First-principles data

LDA gives orthorhombic Mg2NiS4 (Imma) a formation energy of -0.92 eV per atom. MGGAC predicts that hexagonal Ta2Cr2AlC3 (P6_3/mmc) (+1% biaxial strain parallel to (0001)) has a density of states within about 0.4 eV of the Fermi level of 0.235 states/eV per atom, a spin polarisation near the Fermi level of -14.90 % and a largest spin moment on one atom of 1.939 μB. MACE-MPA-0 (machine-learned potential) predicts that tetragonal Rb3FeO4 (I4/mmm) has an elastic constant C44 of 10.90 GPa, a Poisson's ratio (Hill average) of 0.254, a longitudinal speed of sound in a polycrystal of 3.587 km/s, a transverse speed of sound in a polycrystal of 2.060 km/s and an elastic Debye temperature of 249.0 K. GGA-PBEsol gives trigonal NiHf (P31m) a volume of 15.4 Å³ per atom. SevenNet-0 (machine-learned potential) gives rock-salt rubidium chloride a volume of 37.8 Å³ per atom. Experimentally, RbCl (Fm-3m) has a volume of 35.60 Å³/atom (diffraction). r²SCAN gives cubic WMg6 (Fm-3m) a volume of 21.7 Å³ per atom. r²SCAN predicts that triclinic CoS2O7 (P-1) has a largest spin moment on one atom of 2.741 μB. GGA-PBEsol predicts that fluorite-type germanium dioxide (remark: doubtful: two programs disagree under PBEsol) has an energy relative to the C2/m structure of 529.2 meV/atom. HSE predicts that hexagonal Hf6NiAs2 (P-62m) (cell parameters taken from Ti6NiAs2) has a calculated band gap of 0.00 eV. RPA@r2SCAN predicts that cubic Sc3AlO (Pm-3m) (remark: doubtful: it includes the strain energy of another functional's geometry) has a formation energy of -1.50 eV per atom. GFN1-xTB (tight binding) predicts that monoclinic In5GaN5As (Cm) (+2% biaxial strain parallel to (001)) has a volume of 18.0 Å³ per atom. PBE+U predicts that h-erbium manganite has a volume of 12.6 Å³ per atom. In the lab, ErMnO3 (P63cm) shows a volume of 12.32 Å³/atom (293 K, diffraction). r²SCAN gives tetragonal Ir3Si (I4/mcm) (-1% biaxial strain parallel to (110)) (remark: doubtful: the average over energy may be far from the value at the Fermi level itself, and can even change the other way) a density of states within about 0.2 eV of the Fermi level of 0.533 states/eV per atom. HSE gives tetragonal FeCo8 (I4/mmm) (remark: doubtful: it includes the strain energy of another functional's geometry) a formation energy of -0.12 eV per atom. rSCAN gives tetragonal yttrium oxytelluride (I4/mmm) a hole mass (harmonic mean over directions) of 0.431 m_e. HSE predicts that orthorhombic Sr2ZnAsSb (Cmc2_1) has a calculated smallest direct gap of 1.423 eV. SevenNet-0 (machine-learned potential) gives Ba2Ru2O7 (Fd-3m) a longitudinal speed of sound in a polycrystal of 5.808 km/s, a transverse speed of sound in a polycrystal of 2.936 km/s and an elastic Debye temperature of 403.1 K. MACE-MPA-0 (machine-learned potential) predicts that orthorhombic Mg2Y3In (Cmmm) has a shear modulus (Hill average) of 27.21 GPa, a Young's modulus (Hill average) of 68.82 GPa, a Poisson's ratio (Hill average) of 0.265, a longitudinal speed of sound in a polycrystal of 4.403 km/s, a transverse speed of sound in a polycrystal of 2.491 km/s and an elastic Debye temperature of 274.4 K. optB88-vdW predicts that trigonal Nb2GeSTe (P3m1) has a volume of 22.1 Å³ per atom. MACE-MPA-0 (machine-learned potential) gives MnGe (P213) (+3% uniaxial strain along [001]) an energy relative to the unstrained cell of 7.059 meV/atom and a uniaxial stress, positive in tension of 5.445 GPa. SOGGA predicts that Ga5N3As2 (Cm) has a calculated band gap of 0.00 eV. HSE predicts that NiAgSn2 (P21/m) (-3% uniaxial strain along [010]) has a volume of 19.3 Å³ per atom. PET-MAD-S 1.6 (machine-learned potential) predicts that BaAg2GeSe3S (Cm) (-0.75% biaxial strain in the (010) plane) has a volume of 25.9 Å³ per atom. B3PW91 predicts that monoclinic CCl3F3Si (C2/m) has a calculated smallest direct gap of 8.169 eV.